DFT results

| compound | symmetry | system | functional | remark | result | expt. |
|---|---|---|---|---|---|---|
| TaNbAu8Ag2 | P4/mmm | 2 + 2 superlattice | r2SCAN | - | ΔE_f -0.09 eV per atom | - |
| Hf2Zr2C | P4mm | 2 + 2 superlattice | PBEsol | - | atomic volume 18.8 A^3/atom | - |
| GaAlIn2N2As2 | Pc | 2/2 superlattice | PBEsol | - | atomic volume 18.8 A^3/atom | - |
| BaSrIr2 | Pmc21 | - | mBEEF | - | density of states within about 0.4 eV of the Fermi energy 0.533 states/eV per atom | - |
| BaAt2 | P-3m1 | - | r2SCAN+D3(BJ) | - | ΔE_f -2.03 eV per atom | - |
| VNbTe4 | P-3m1 | 3/3 superlattice | rev-vdW-DF2 | - | atomic volume 25.6 A^3/atom | - |
| WBO4 | I-4 | - | OFR2 | - | ΔE_f -1.88 eV per atom | - |
| AlTi2O | P63/mmc | - | SevenNet-0 (machine-learned potential) | - | atomic volume 13.1 A^3/atom | - |
| Ta2NiRh | Pmm2 | 1 + 1 superlattice | WC | - | density of states within about 0.4 eV of the Fermi energy 0.946 states/eV per atom | - |
| InScTeSe | Pc | 2/2 superlattice | PBEsol | - | atomic volume 26.7 A^3/atom | - |
| ZrPtSSe3 | Cm | - | HSE06+D3(BJ) | - | theoretical E_gap 1.02 eV | - |
| BiNbO4 | Cmc21 | - | M06 | - | lowest photon energy hν with α ≥ 10 μm⁻¹ 5.134 eV; spectral reflectance at 589 nm 15.64 %; refractive index at 589 nm 2.308; extinction coefficient at 589 nm 0.000; refractive index at 193 nm 3.093; extinction coefficient at 193 nm 1.330 | - |
| PtPdMo | Cmmm | 1/1 superlattice | HSE06 | - | atomic volume 14.9 A^3/atom | - |
| Mn2Co2SiGe | P-6m2 | 1 + 1 superlattice | LDA | - | atomic volume 10.9 A^3/atom | - |
| TaKO3 | Pm-3m | - | MS0 | doubtful | orientationally averaged effective hole mass (harmonic average) 1.503 m₀ | - |
| ZnYAsO | P4/nmm | - | PBEsol | - | median optical transition energy 3.965 eV | - |
| CuAg | R-3m | - | rSCAN | - | density of states within about 0.4 eV of the Fermi energy 0.273 states/eV per atom | - |
| CoLaGe2Si | I4mm | - | PET-OMat-S (machine-learned potential) | - | elastic stiffness constant C44 53.13 GPa; max. Γ phonon freq. (computed cell) 345.2 1/cm; ν_VRH 0.269; polycrystalline longitudinal elastic wave velocity v_l 4.986 km/s; S-wave velocity of the polycrystalline material 2.803 km/s; Debye characteristic temperature from elastic data 352.5 K | - |
| Ti3Ta3Ge2 | R32 | 1/1 superlattice | PBEsol+DMFT | - | largest screened d-shell local moment in the paramagnetic phase 0.257 μB; maximum short-time (τ = 0) d-shell moment 1.624 μB; quasiparticle mass renormalization 1.143 | - |
| LuLaCa4Ge2N2 | P4/mmm | 1/1 superlattice | PBEsol | - | ΔE_f -0.99 eV per atom | - |
| 3R-TaSe2 | - | - | SCAN+rVV10 | - | atomic volume 22.1 A^3/atom | TaSe2 (P63/mmc): volume 21.67 Å³/atom (diffraction) |
| AgCo4 | R-3m | - | HSE06 | - | density of states within about 0.4 eV of the Fermi energy 0.457 states/eV per atom; spin polarization near the Fermi level -55.49 %; max. atomic spin moment m_s 2.083 μB | - |
| Ba4GeP | P4/mmm | - | HSE06 | - | atomic volume 40.4 A^3/atom | - |
| L10 PtNi | P4/mmm | - | EAM (force field) | - | atomic volume 12.6 A^3/atom | - |